Computed values

SCAN+rVV10 gives the (001) face of dysprosium vanadium oxide (DyVO4) (space group I41/a, #88) (5.6 Å film) a maximum local spin moment of 4.912 μB.

HSE06 hybrid DFT gives the (11-20) face of indium nickel oxide (InNiO3) (space group R3c, #161) (5.2 Å film) a maximum local spin moment of 0.991 μB.

PBEsol+U predicts that nickel tungsten oxide (NiWO4) (space group P21/c, #14) has a maximum local spin moment of 1.701 μB. When NiWO4 (P2/c) is measured, the ordered moment is 2.25 μB (single crystal, for Ni, single-crystal neutron diffraction).

r2SCAN meta-GGA gives the (001) face of molybdenum vanadium oxide (Mo2VO6) (space group P42/mnm, #136) (4.2 Å film) a maximum local spin moment of 2.072 μB.

MS0 predicts that a sheet of CdI2-type VBr2 (space group P-3m1) (1 layer) (remark: not the ground state) has a maximum local spin moment of 2.682 μB.

r2SCAN meta-GGA gives pseudobrookite-type FeTi2O5 a maximum local spin moment of 3.545 μB.

HSE06 hybrid DFT predicts that Sc2V2AsP3O16 (space group Cm, #8) has a maximum local spin moment of 1.874 μB.

r2SCAN meta-GGA predicts that Ba3Tm2O5Cl2 (space group I4/mmm, #139) has a maximum local spin moment of 1.875 μB.

BLYP gives the (110) surface of NiVO4 (space group C2/c) (4.5 Å film) a maximum local spin moment of 0.664 μB.

HISS predicts that Be3Mn4Si3O12S (space group P-43n) (remark: not the ground state) has a maximum local spin moment of 4.356 μB.

r2SCAN meta-GGA gives CaCr2HfO6 (space group R3) a maximum local spin moment of 2.507 μB.

EV93 predicts that the (100) face of CaVAs2O8 (space group C2/m, #12) (8.0 Å film) has a maximum local spin moment of 0.264 μB.

HLE17 gives Rb2CoI4 (space group P21/m) a maximum local spin moment of 2.393 μB.

r²SCAN+rVV10 predicts that the (100) face of rubidium sodium nickel oxide (RbNa2NiO2) (space group I4/mmm, #139) (9.3 Å film) has a maximum local spin moment of 0.861 μB.

HSE12 gives praseodymium oxide (PrO) (space group Fm-3m, #225) a maximum local spin moment of 2.357 μB.

TM predicts that the (001) face of Cd2CuP2O8 (space group P-1, #2) (13.0 Å film) has a maximum local spin moment of 0.650 μB.